Computed values

* Sc3Cu4Ga4 [Immm, #71], (1 2 1) surface: DFT (r2SCAN) surface energy 1.36 J/m2
* ZrCoAs [Pnma, #62]: DFT (r2SCAN) density 8.27 g/cm³, energy above competing phases 35 meV/atom, cohesive energy 5.28 eV/atom, states at Fermi level 0.19 per eV per atom
* Ti3Sn2O10 [Cmm2], Bi on Sn's site: the study of a defect in HSE06 (with r2SCAN's lattice and size correction) defect's donor level by HSE06, below the conduction-band bottom 1.68 eV, defect's acceptor level by HSE06, above the valence-band top 1.76 eV, defect's deepest level by HSE06, from the nearer band edge 1.68 eV
* CsCo3O6 [Cmcm, #63]: DFT (r2SCAN) largest atomic moment 0.89 μB, magnetisation 0.00 T, lead of parallel spins over the best other order -31 meV per magnetic atom
* Ba7ScW8O32 [P1]: B3LYP density 6.00 g/cm³, energy above competing phases 67 meV/atom
* Ti4N3 [C2/m, #12]: DFT (r2SCAN) shear modulus 134 GPa, Young's modulus 338 GPa
* Nb2PdSe6 [C2/m, #12]: r2SCAN+rVV10 energy of formation -0.81 eV/atom
* HfZrO4 [P2_1, #4]: hybrid DFT (HSE06) calculated band gap 5.71 eV
* Y4CoSe3 [P2/c], (121) surface: DFT (r2SCAN) adsorption energy of whole H2O in r2SCAN -0.94 eV
* K6BaBr8 [Fm-3m, #225]: r2SCAN+rVV10 bulk modulus 14 GPa
* Sc4Ni3Ru [P4/mmm], (110) surface: DFT (r2SCAN) (remark: on (110), S nearest to Ru and Sc, H to Ni) barrier to splitting adsorbed H2S in r2SCAN 0.17 eV, transition-state energy for splitting H2S in r2SCAN -0.976 eV
* Na4(O2)3 [Cc]: hybrid DFT (HSE06) energy of formation -0.85 eV/atom
* Nb2CS MAX phase: DFT (r2SCAN) shear modulus 99 GPa, Young's modulus 254 GPa
* SrAl2SiO3N2 [P2_12_12_1, #19]: DFT (r2SCAN) energy of formation -2.55 eV/atom
* Pd2Pt3 [I4/mmm, #139], (1 0 3) surface: DFT (r2SCAN) surface energy 1.76 J/m2
* Ba2CaTeO6 [Fm-3m]: a hybrid's calculation of manganese's light (HSE06 ΔSCF on r2SCAN+U's structure, scaled to measurement) energy of Mn²⁺'s emission 2.33 eV
* Zn8Ga15TiO32 [R-3m]: r2SCANh (remark: the magnetic order is undecided) largest atomic moment 0.71 μB, magnetisation 0.02 T
* LaCu7O12 [Im-3, #204]: hybrid DFT (HSE06) largest atomic moment 1.04 μB, magnetisation 0.00 T, lead of parallel spins over the best other order -203 meV per magnetic atom
* LaMg4In2 [Pnnm]: DFT (r2SCAN) density 4.40 g/cm³, energy above competing phases 5 meV/atom, cohesive energy 2.55 eV/atom, states at Fermi level 0.31 per eV per atom
* MnCo4Ga3 [Pmmm, #47]: DFT (r2SCAN) net moment 0.64 μB/atom
* Bi4Te3Se3 [R3m, #160]: r2SCAN+rVV10 bulk modulus 31 GPa
* TbTiO3Cl [C2/m, #12]: DFT (r2SCAN) energy of formation -3.43 eV/atom
* BN [P-6m2, #187]: r2SCAN+rVV10 net moment 0.00 μB/atom
* TaRu [P4/mmm, #123], (2 1 1) surface: DFT (r2SCAN) work function 4.13 eV
* WNi2 [Immm, #71]: revTPSS volume 12.0 Å³/atom
* TeOF2 [P2_1, #4]: r2SCAN+rVV10 density 5.16 g/cm³, energy above competing phases -6 meV/atom, cohesive energy 3.65 eV/atom
* ilmenite-type MgGeO3: HSE06 (on a learned potential's structures, which DFT didn't relax again where its forces were small, with any size correction from that potential's own relaxations, and in HSE06's lattice) migration barrier for interstitial H in all three directions, by HSE06 0.872 eV
* Ti4ZnGa3 [Fmmm, #69]: DFT (r2SCAN) shear modulus 69 GPa, Young's modulus 176 GPa
* NdNi2Sb2 [I4/mmm, #139], (1 0 3) surface, spin-paired calculation: DFT (r2SCAN) work function 3.98 eV
* CaRu2O6 [P-31m, #162]: DFT (r2SCAN) net moment 0.00 μB/atom
* Nb4GaC2 [Cmcm, #63], isolated Cu impurity: DFT (r2SCAN) heat of solution of Cu 0.35 eV, heat of solution of Cu at saturation 0.35 eV, change of volume by one atom of Cu -1.7 Å³, excess of the heat at saturation over that from the element 0.00 eV
* In31OsTe16S32 [Cm], (001) surface: r2SCAN+rVV10 surface energy 0.57 J/m2